DFT (PBEsol) gives Ba2ZrTiO6 (P4/mmm, no. 123) a ΔEf of -3.29 eV atom⁻¹.
MACE-MPA-0 (machine-learned potential) predicts that PbSi4C3Ge2 (P3m1, no. 156) has an elastic stiffness coefficient c44 of 11.69 GPa and a Poisson's ratio (Voigt–Reuss–Hill average) of 0.315.
PET-OMAD-S (machine-learned potential) gives IrCu (R-3m, no. 166) a Hill shear modulus of 111.0 GPa, a Young's modulus E in the Hill approximation of 291.4 GPa, an energy per atom referenced to the P-1 structure of -372.8 meV per atom, a Poisson's ratio (Voigt–Reuss–Hill average) of 0.312, a polycrystalline longitudinal sound velocity of 4.977 km/s and a polycrystalline transverse sound velocity of 2.600 km/s.
DFT-LDA predicts that 2H-AlP has a bulk modulus of 90 GPa. Measurements on AlP (F-43m) find a bulk modulus of 95 GPa.
SCAN gives LiAuSb (P4/nmm) an average DOS within approximately ±0.2 eV of the Fermi level of 0.478 states/eV per atom.
r2SCAN meta-GGA gives tetragonal CaTiO3 (I4/mcm, no. 140) (+2.4% biaxial strain in the (001) plane) a volume of 11.6 A^3/atom. Experiment gives unstrained CaTiO3 (I4/mcm) a volume of 11.76 Å³/atom (298 K, diffraction).
DFT-LDA predicts that Li2TaNbO6 (Amm2) has a volume of 13.4 A^3/atom.
r2SCAN meta-GGA predicts that KInHf2O6 (P4/mmm, no. 123) (at 2.5 GPa) has a volume of 13.2 A^3/atom.
EAM (force field) gives CoAg (Pm-3m, no. 221) a volume of 14.2 A^3/atom.
PET-OMAD-S (machine-learned potential) predicts that TaVS5 (Pm, no. 6) has a volume of 20.9 A^3/atom.
RPBE predicts that In2Pb (Fm-3m, no. 225) has an average Fermi velocity of 7.508 10⁵ m/s.
optB88-vdW predicts that YVCu2Si4 (P4mm) has a ΔEf of -0.22 eV atom⁻¹.
PET-OMat-S (machine-learned potential) gives InAlPSb (R3m, no. 160) an elastic stiffness coefficient c44 of 25.38 GPa, a Poisson's ratio (Voigt–Reuss–Hill average) of 0.266, a Vickers hardness (empirical model) of 4.411 GPa, a polycrystalline longitudinal sound velocity of 4.597 km/s, a polycrystalline transverse sound velocity of 2.596 km/s and a θD from the mean sound velocity of 282.4 K.
r2SCAN meta-GGA predicts that fluorite-type Al2Cu (Fm-3m) (-1% biaxial strain in the (001) plane) has a volumetric mass density of 4.192 g cm⁻³, a mean distance to the closest neighbouring atom of 2.473 angstrom, a smallest first-neighbour distance of aluminum of 2.473 angstrom, a d_max from Al to its first coordination shell of 2.473 angstrom and an ε⊥ (normal to the (001) plane) of 0.883 %. When unstrained Al2Cu (I4/mcm) is measured, the density is 4.35 g/cm³.
EAM (force field) predicts that TiCo2Al (P4/mmm, no. 123) (remark: doubtful: it relaxed to a cell whose proportions differ from the given one's by over 8%) has a volume of 13.9 A^3/atom.
DFT-LDA predicts that PtZrSe4 (P-3m1, no. 164) has a ΔEf of -0.89 eV atom⁻¹.
DFT (PBEsol) gives In2GaAl3N6 (Cm) (+2.4% uniaxial strain along [100]) a d_max from N to its first coordination shell of 2.173 angstrom and a ⟨ε⊥⟩ of -0.655 %.
HSE06@PBE gives TlI-type AgCl (Cmcm, no. 63) a computed band gap Eg of 1.79 eV. In the lab, AgCl (Fm-3m) shows a band gap of 3.2 eV (indirect).
DFT (PBEsol) predicts that WMo3N4 (P2/m, no. 10) (-1.2% biaxial strain in the (010) plane) has an average DOS within approximately ±0.2 eV of the Fermi level of 0.423 states/eV per atom, a strain energy of 7.036 meV per atom and a mean biaxial stress (tension positive) of -9.879 GPa.
DFT (PBEsol) gives SnGeO4 (Cmmm) (+0.75% shear strain between [100] and [001]) a strain energy of 0.279 meV per atom and a shear stress of 1.096 GPa.
DFT (PBEsol) gives InTaO2 (R-3m, no. 166) (at 15 GPa) an average DOS within approximately ±0.2 eV of the Fermi level of 0.291 states/eV per atom.
r2SCAN meta-GGA predicts that Si4CSn3 (Pm, no. 6) (+2.4% uniaxial strain along [100]) has an average DOS within approximately ±0.2 eV of the Fermi level of 0.203 states/eV per atom, a strain energy of 3.948 meV per atom and a uniaxial normal stress (compression negative) of 2.355 GPa.
DFT (PBE) predicts that Pt2Ga3 (P-3m1, no. 164) has a computed band gap Eg of 0.00 eV.
DFT (PBE) predicts that ZrTa (P-3m1, no. 164) has an average DOS within approximately ±0.2 eV of the Fermi level of 1.461 states/eV per atom and an average Fermi velocity of 3.006 10⁵ m/s.